Computed values

We ran r2SCAN on intermetallic FePtCu2 in P4mm, tetragonal and found that its net magnetic moment μ is 0.83 μB/atom.
We ran r2SCAN on intermetallic MnCo2Ga3 in P4/mmm, tetragonal and found that its net magnetic moment μ is 0.43 μB/atom.
In the lab, Co0.25Pt0.75 (Pm-3m) shows a saturation moment per atom of 0.61 μB. We ran PBEsol on CoPt3 in I4/mmm and found that its net magnetic moment μ is 0.67 μB/atom.
Experimentally, Mn2CoAl (F-43m) has a saturation moment per atom of 0.487 μB (inverse Heusler, arc-melted). When Mn2CoAl in F-43m is calculated with PBEsol (remark: doubtful), the net magnetic moment μ is 0.50 μB/atom.